Calculated properties

Co3Ru3TaTi (P4mm, no. 99) by TM → electronic density of states near the Fermi level (within about 0.2 eV) 1.159 states/eV per atom
PdSe4Sn (C2/m, no. 12) by vdW-DF2 (remark: without LO-TO splitting) → highest-frequency Γ mode without LO–TO splitting 208 cm⁻¹
MgAgAs-type LuNiSb, external pressure of 4 GPa by PBEsol → lowest optical phonon frequency at Γ (imaginary shown as negative) 171.2 cm⁻¹, average lattice thermal conductivity at room temperature 15.31 W m⁻¹ K⁻¹, directionally averaged lattice thermal conductivity at room temperature without isotope scattering 15.54 W m⁻¹ K⁻¹; vs observed: LuNiSb (F-43m) at ambient pressure: thermal conductivity 5.9 W/(m K) (polycrystal, 300 K, less the electrons' part, laser flash)
ordered NbSi0.75Ge0.25Te (I-42m, no. 121) by rVV10 → lowest optical phonon frequency at Γ (imaginary shown as negative) 69.36 cm⁻¹
C6MoNb2TaTi2 (C2, no. 5), -1% (001) biaxial strain by PBEsol (remark: without LO-TO splitting) → highest-frequency Γ mode without LO–TO splitting 725 cm⁻¹
Ba3OSi (Imma, no. 74) by PBEsol → G_Hill 16.78 GPa, polycrystalline Young's modulus (Hill) 44.47 GPa, Poisson's ratio ν_H in the Hill approximation 0.325, longitudinal sound velocity v_l (polycrystalline) 3.551 km s⁻¹, S-wave velocity of the polycrystalline material 1.809 km s⁻¹, θ_D^el 195.2 K
Cd3Cl3P (Pm, no. 6) by WC → atomic volume 27.9 A^3/atom; vs observed: Cd3Cl3P (P-3m1): volume 25.71 Å³/atom (diffraction)
Ge2NiPtTi2 (R3m, no. 160) by PBEsol → θ_D^el 386.6 K
CMoNNb (R3m, no. 160) by optB86b-vdW → electronic density of states near the Fermi level (within about 0.2 eV) 0.424 states/eV per atom, Fermi-surface average of v_F 4.839 10⁵ m/s
CHfV (Fmmm, no. 69) by PBEsol+DMFT → largest paramagnetic-state d-shell local moment at long times 0.173 μ_B, largest instantaneous d-shell moment m_inst 1.809 μ_B, mass enhancement factor 1.159
In3Ni2 (P-3m1, no. 164), +1% (11-20) biaxial strain by r2SCAN (remark: without LO-TO splitting) → highest-frequency Γ mode without LO–TO splitting 199 cm⁻¹
CScZr3 (Pm-3m, no. 221), keeping the ScZr3O lattice by LDA → calculated energy gap 0.00 eV
damiaoite (In2Pt), +1.2% (111) biaxial strain by r2SCAN → length of lattice vector a 6.427 angstrom, D_calc 10.63 g/cm^3, average nearest-neighbor distance ⟨d_NN⟩ 2.762 angstrom, minimum distance from Pt to its nearest neighbors 2.762 angstrom, maximum first-shell Pt–neighbour separation r_max 2.790 angstrom, strain perpendicular to the (111) plane -1.421 %; vs observed: unstrained In2Pt (cubic, Fm-3m): a = 6.366 Å; unstrained In2Pt (damiaoite, Fm-3m): density 10.94 g/cm³ (given as specific gravity)
AsSe2 (C2/m, no. 12) by rVV10 → atomic volume 26.5 A^3/atom
AgAu2Ta3 (C2/m, no. 12) by PBEsol → longitudinal sound velocity v_l (polycrystalline) 4.240 km s⁻¹, S-wave velocity of the polycrystalline material 2.109 km s⁻¹, θ_D^el 274.4 K
MoZr2C3 (P3m1) by WC → atomic volume 14.7 A^3/atom
Co2HfSi2 (I4/mmm, no. 139), strained +2.4% in shear between [100] and [001] by HSE06 → electronic density of states near the Fermi level (within about 0.2 eV) 0.285 states/eV per atom, E_strained − E_unstrained 3.175 meV atom⁻¹, tangential stress 3.284 GPa
CaAuZn2Ge (I4mm) by MACE-MPA-0 (machine-learned potential) → lowest optical phonon frequency at Γ (imaginary shown as negative) 63.35 cm⁻¹
ordered Ba0.25Sr0.75Si2 (R32, no. 155) by r2SCAN → D_calc 3.623 g/cm^3, average nearest-neighbor distance ⟨d_NN⟩ 2.691 angstrom, length of lattice vector a 9.344 angstrom, c lattice constant 11.36 angstrom, mean Ba–neighbor distance (8 nearest neighbors) 3.352 angstrom, mean Sr–neighbor distance (8 nearest neighbors) 3.308 angstrom
IrPtZnZr (I-4m2, no. 119) by vdW-DF-cx → formation energy from the elements -0.86 eV atom⁻¹
HfOTe (P4/nmm, no. 129) by HSE06 → calculated energy gap 1.60 eV
AgCu2Ir2 (C2/m, no. 12) by HSE06 (remark: without LO-TO splitting) → highest-frequency Γ mode without LO–TO splitting 218 cm⁻¹
Cd2Ir3Sr6Zn (Cm, no. 8) by PBEsol → atomic volume 33.4 A^3/atom
Rb2OsO2F4 (C2/m) by PBEsol → K_0 25 GPa
AlNaP2S2Se4 (P1, no. 1) by rVV10 → atomic volume 23.9 A^3/atom
N2SZr3 (P63/mmc, no. 194) by PBEsol → C33 376.4 GPa, C44 177.9 GPa, Poisson's ratio ν_H in the Hill approximation 0.244, longitudinal sound velocity v_l (polycrystalline) 7.628 km s⁻¹, S-wave velocity of the polycrystalline material 4.441 km s⁻¹, θ_D^el 616.6 K
Ba2O6PbZr (Fm-3m, no. 225), +1% uniaxial deformation along [111], cell otherwise fixed by r2SCAN → static dielectric constant ε_0 39.8
ordered Mg0.25Cd0.5Zn0.25Te (Cm, no. 8) by MACE-MPA-0+D3(BJ) (machine-learned potential) → K_0 42 GPa
MnSi2 (P4/mmm) by LDA (remark: doubtful: differences from other cells or methods may come from unequal k-meshes, smearings or other settings; without LO-TO splitting) → highest-frequency Γ mode without LO–TO splitting 507 cm⁻¹
Cu6NiPt (P4/mmm, no. 123) by HSE06 → formation energy from the elements -0.06 eV atom⁻¹
Al5Co4Si3 (P-43m, no. 215) by HSE06 → calculated energy gap 0.00 eV
MoNb2Ti (F-43m, no. 216) by AM05 → electronic density of states near the Fermi level (within about 0.2 eV) 1.528 states/eV per atom, Fermi-surface average of v_F 4.379 10⁵ m/s